When Ta<sub>2</sub>WRu (space group P4/mmm) is calculated with MACE-MPA-0 (machine-learned potential), the volume per atom is 17 A^3/atom. Measurements on CaO (Fm-3m) find a shear modulus of 81.2 GPa (cubic), a Young's modulus of 181 GPa (polycrystal, 273 K), a C11 of 223 GPa (NaCl type, single crystal, 298 K) and a C12 of 62 GPa (200 K). When rock-salt CaO is calculated with PBE, the hole effective mass (harmonic mean over directions) is 0.859 m₀, the Hill-averaged shear modulus G<sub>H</sub> is 74.47 GPa, the Young's modulus (Voigt–Reuss–Hill average) is 181.1 GPa, the elastic stiffness constant C<sub>11</sub> is 203.0 GPa and the elastic stiffness constant C<sub>12</sub> is 57.65 GPa. Experimentally, NbN (hexagonal epsilon-NbN, P63/mmc) has a Poisson's ratio of 0.272 (ceramic, 300 K, ultrasonic interferometry), a longitudinal speed of sound of 8.77 km/s (ceramic, 300 K, ultrasonic interferometry), a transverse speed of sound of 4.91 km/s (ceramic, 300 K, ultrasonic interferometry) and a Debye temperature of 738 K (ceramic, 300 K, from elastic constants, ultrasonic interferometry). When delta′-NbN is calculated with PET-OMAD-S (machine-learned potential), the elastic stiffness constant C<sub>44</sub> is 187.5 GPa, the Voigt-Reuss-Hill Poisson ratio ν<sub>VRH</sub> is 0.256, the longitudinal wave velocity of the polycrystalline aggregate is 7.846 km/s, the aggregate shear-wave velocity V<sub>S</sub> is 4.494 km/s and the θ<sub>D</sub> from the mean sound velocity is 679.9 K. When BAsO<sub>4</sub> (space group I-4) (at the lattice parameters of BPO<sub>4</sub>) is calculated with HSE06@PBE, the calculated E<sub>g</sub> is 6.6 eV. We ran PBEsol on CoMoSi<sub>4</sub> (space group P4/mmm) and found that its compression modulus is 207 GPa. We ran PBEsol on InAlP<sub>2</sub> (space group R-3m) and found that its density of states within about 0.2 eV of the Fermi energy is 0.472 states/eV per atom, its Fermi velocity averaged over the Fermi surface is 5.792 10⁵ m/s, its direction-averaged Drude plasma frequency is 5.480 eV, its free-carrier plasma energy in the ab plane is 5.113 eV, its ω<sub>p</sub> ∥ c is 6.147 eV and its ρ × λ (directional average) is 11.82 10⁻¹⁶ Ω m². When RuWN (space group P4/nmm) is calculated with PET-MAD-S 1.6 (machine-learned potential), the volume per atom is 11 A^3/atom. When LuBi<sub>2</sub>O<sub>4</sub>Cl (space group P4/mmm) is calculated with PET-OMAD-S (machine-learned potential), the Hill-averaged shear modulus G<sub>H</sub> is 46.28 GPa, the Young's modulus (Voigt–Reuss–Hill average) is 114.3 GPa, the elastic stiffness constant C<sub>11</sub> is 174.7 GPa, the elastic stiffness constant C<sub>12</sub> is 72.96 GPa, the elastic stiffness constant C<sub>13</sub> is 21.96 GPa and the elastic stiffness constant C<sub>33</sub> is 103.2 GPa. When CaCN<sub>2</sub> (space group R-3m) is calculated with PBEsol, the compression modulus is 75 GPa. When MgPbSe<sub>2</sub> (space group P4/mmm) is calculated with RPBE, the density of states within about 0.4 eV of the Fermi energy is 0.040 states/eV per atom. When Al<sub>2</sub>CGe (space group P6<sub>3</sub>/mmc) is calculated with r2SCAN, the elastic stiffness constant C<sub>44</sub> is 37.28 GPa, the Voigt-Reuss-Hill Poisson ratio ν<sub>VRH</sub> is 0.258, the longitudinal wave velocity of the polycrystalline aggregate is 7.234 km/s, the aggregate shear-wave velocity V<sub>S</sub> is 4.129 km/s and the θ<sub>D</sub> from the mean sound velocity is 579.5 K. In experiments on AgBiTe2 (P-3m1), the volume is 29.89 Å³/atom (diffraction). When AgBiTe<sub>2</sub> (space group R-3m) is calculated with PBEsol, the volume per atom is 28 A^3/atom. When ScAlN<sub>2</sub> (space group P3m1) (+0.8% biaxial strain parallel to (0001)) is calculated with PBEsol, the volume per atom is 12 A^3/atom. We ran r2SCAN on WSiC2 (space group P63mc) and found that its density of states within about 0.2 eV of the Fermi energy is 0.324 states/eV per atom. We ran PBEsol on ZrMoC (space group I41md) (on the lattice of TiMoC) and found that its density of states within about 0.2 eV of the Fermi energy is 0.523 states/eV per atom, its direction-averaged Drude plasma frequency is 3.418 eV, its free-carrier plasma energy in the ab plane is 3.805 eV, its ω<sub>p</sub> ∥ c is 2.470 eV, its ρ × λ (directional average) is 16.70 10⁻¹⁶ Ω m² and its product of resistivity and electron mean free path in the ab plane is 14.11 10⁻¹⁶ Ω m². When YGaN<sub>2</sub> (space group P-4m2) (-1% biaxial strain parallel to (001)) is calculated with PBEsol, the elastic stiffness constant C<sub>13</sub> is 121.7 GPa, the elastic stiffness constant C<sub>33</sub> is 189.8 GPa, the elastic stiffness constant C<sub>44</sub> is 20.67 GPa, the strain energy is 1.351 meV per atom, the avg. in-plane stress (+ = tension) is -1.387 GPa and the Voigt-Reuss-Hill Poisson ratio ν<sub>VRH</sub> is 0.401. We ran PBE on TiMo (space group P2<sub>1</sub>/m) and found that its density of states within about 0.2 eV of the Fermi energy is 1.132 states/eV per atom and its Fermi velocity averaged over the Fermi surface is 3.296 10⁵ m/s. We ran PBEsol on AlBNP (space group P3m1) (P = 2 GPa) (remark: without LO-TO splitting) and found that its maximum zone-center phonon frequency (no LO-TO splitting) is 867 cm⁻¹. When zinc-blende InP (space group F-43m) (-1.5% biaxial strain in the (001) plane, other dimensions held) is calculated with PBEsol, the strain energy is 5.447 meV per atom and the avg. in-plane stress (+ = tension) is -2.365 GPa. When CsCl-type GaRu is calculated with PBE+SOC, the calculated E<sub>g</sub> is 0.0 eV. We ran SCAN on Ga<sub>4</sub>P<sub>3</sub>N (space group P-43m) (remark: doubtful: it includes the strain energy of another functional's geometry) and found that its GaP–GaN mixing energy (F-43m endmembers as reference) is 168.9 meV per atom. In experiments on V3Si (Pm-3n), the formation enthalpy is -150.62 kJ/mol (298 K). When A15 V3Si (space group Pm-3n) is calculated with PBE (remark: doubtful: it includes the strain energy of another functional's geometry), the formation enthalpy is -0.5 eV per atom. Experimentally, KF (Fm-3m) at ambient pressure has a volume of 19.11 Å³/atom (diffraction). When KF (space group Fm-3m) (at 10 GPa) is calculated with PET-OMAD-S (machine-learned potential), the volume per atom is 15 A^3/atom. We ran PBEsol on Zn<sub>2</sub>SeTe (space group P-4m2) (P = 2 GPa) and found that its volume per atom is 24 A^3/atom. In the lab, unstrained YZn (Pm-3m) shows a volume of 22.56 Å³/atom (diffraction). When B2 YZn (under uniaxial strain of -1.5% in the [001] direction) is calculated with LDA, the volume per atom is 21 A^3/atom. As measured, unstrained CdTe (sphalerite, F-43m) has a band gap of 1.5 eV (at Γ). We ran HSE06 on zinc-blende CdTe (space group F-43m) ((111) in-plane biaxial strain of +2.25%, no out-of-plane cell relaxation) and found that its calculated E<sub>g</sub> is 1.2 eV. In experiments on LiF (Fm-3m) at ambient pressure, the thermal conductivity is 11.3 W/(m K) (300 K). When rock-salt LiF (P = 1.5 GPa) is calculated with PET-MAD-S 1.6 (machine-learned potential), the directionally averaged lattice thermal conductivity κ<sub>L</sub> at 300 K is 17.09 W/mK and the κ<sub>l</sub>,avg (300 K, no isotope scattering) is 17.22 W/mK. We ran r2SCAN on LaNbS<sub>4</sub> (space group C2/c) and found that its hole effective mass (harmonic mean over directions) is 0.501 m₀. We ran LDA on CuAl2-type CuIn<sub>2</sub> (space group I4/mcm) and found that its volume per atom is 18 A^3/atom. When NaLi<sub>2</sub>As (space group Fm-3m) is calculated with HSE06@PBE, the calculated minimum direct energy gap is 2.402 eV. Experiment gives TiAu (Pm-3m) a volume of 17.23 Å³/atom (diffraction). When B11 TiAu (space group P4/nmm) is calculated with PBE, the volume per atom is 17 A^3/atom. When Al<sub>2</sub>AsP (space group P-4m2) is calculated with PBE, the volume per atom is 22 A^3/atom.